Ca2MgB2O6 (C2/m); DD-r2SCANH; computed direct band gap: 8.258 eV
monoclinic Ge3O4 (P21/c); rVV10; computed direct band gap: 2.927 eV
tetragonal AlIn2P2As (I-4m2); r2SCAN meta-GGA; computed direct band gap: 1.367 eV
tetragonal ordered Mg0.5Zn0.5O (I41/amd), (001) biaxial strain, ε = -1.5%; GW (G0W0@r2SCAN); computed direct band gap: 5.256 eV [observed: Mg0.5Zn0.5O (alloy, P63mc): band gap = 4.5 eV (film)]
Zn2PbO4 (Fd-3m); HSE12; computed direct band gap: 1.632 eV; polycrystalline shear modulus in the Voigt-Reuss-Hill approximation: 47.07 GPa; E_VRH: 128.8 GPa; C11: 190.3 GPa; C12: 148.0 GPa; C44: 79.76 GPa
CaWS4 (I41/a); HSE06 hybrid DFT; computed direct band gap: 1.741 eV
tetragonal ZrKCs2OF5 (I4mm); HSE06 hybrid DFT; computed direct band gap: 6.624 eV
SrCaMgSe3 (C2/c); evGW@r2SCAN; computed direct band gap: 3.999 eV
Na2Ga2O2SSe (Pm); HISS; computed direct band gap: 4.106 eV
orthorhombic lutetium orthovanadate (LuVO4) (Cmcm); r2SCAN meta-GGA; computed direct band gap: 3.621 eV [observed: LuVO4 (I41/amd): band gap = 3.76 eV (optical absorption)]
orthorhombic potassium niobate, (001) biaxial strain, ε = -2.4%; HSE06 hybrid DFT; computed direct band gap: 4.466 eV
rhombohedral ordered ScSi0.5Ge0.5Se3 (R3), -4.5% (0001) biaxial strain, out-of-plane dimension fixed; DFT-LDA; computed direct band gap: 0.889 eV
Al2IClBr4 (P1); HSE06+D3(BJ); computed direct band gap: 4.296 eV; harmonic mean of the directional hole effective masses: 1.041 m_0; polycrystalline shear modulus in the Voigt-Reuss-Hill approximation: 11.52 GPa; E_VRH: 29.14 GPa; ν_VRH: 0.265
hexagonal TiK2H6 (P-62m); WC; computed direct band gap: 3.134 eV
Pb3GeSe4 (P4/mmm), on the lattice of Pb3SnSe4; HISS; computed direct band gap: 0.787 eV
HfSnO4 (Pmn21); HSE06 hybrid DFT; computed direct band gap: 2.833 eV
tetragonal VTlCs2Se4 (I-42m), at 2 gigapascals; evGW0@PBEsol; computed direct band gap: 3.282 eV
tetragonal Al2B3N5 (I-4m2), at 8 gigapascals; r2SCAN meta-GGA; computed direct band gap: 3.888 eV
orthorhombic ordered GaSe0.5S0.5 (Pmn21); HSE06 hybrid DFT; computed direct band gap: 2.573 eV
CuYTe2 (R3m), on the lattice of CuInTe2; HSE06 hybrid DFT; computed direct band gap: 1.440 eV
tetragonal InAg2BS4 (I-4), (001) biaxial strain, ε = +1%; rMS-RPBEl; computed direct band gap: 1.501 eV
tetragonal GaAuMg2Se4 (I-42m), at 8 gigapascals; MN15; computed direct band gap: 3.762 eV
rhombohedral AlGa3In3P7 (R3m); HSE12; computed direct band gap: 2.081 eV
rhombohedral ZnHOF (R3m), starting from the monoclinic Cm structure; DD-r2SCANH; computed direct band gap: 7.609 eV
cubic CoCaKH6 (F-43m); GW (G0W0@HSE06); computed direct band gap: 4.503 eV
trigonal TiSi2C3 (P3m1), lattice parameters set to TaSi2C3 values; LAK; computed direct band gap: 1.590 eV
Ag2ZnSiS2Te2 (C2); B3LYP; computed direct band gap: 1.744 eV; polycrystalline shear modulus in the Voigt-Reuss-Hill approximation: 18.06 GPa; E_VRH: 47.21 GPa; ν_VRH: 0.307; longitudinal sound velocity vl (polycrystalline): 3.644 km/s; polycrystalline transverse sound velocity: 1.922 km/s
monoclinic InTl3K2Br6 (C2), +1.5% (001) biaxial strain, out-of-plane dimension fixed; B3PW91; computed direct band gap: 3.833 eV
monoclinic GaCuBeS3 (Cm), lattice parameters set to BeCuGaSe3 values; revPBE0+SOC; computed direct band gap: 2.646 eV
α-quartz germanium dioxide (P3121), [1-100]–[11-20] shear strain: +2.25%; HSE06 hybrid DFT; computed direct band gap: 5.493 eV [observed: unstrained GeO2 (hexagonal, quartz type, P3121): band gap = 6.6 eV]
hexagonal bismuth tellurobromide (BiTeBr) (P63mc); HSE06+D3(BJ); computed direct band gap: 1.729 eV [observed: BiTeBr (P3m1): smallest direct gap = 0.5 eV (295 K, absorption edge)]
wolframite-type InVO4 (P2/c), +0.75% biaxial strain in the (100) plane; GGA-PBEsol; computed direct band gap: 1.622 eV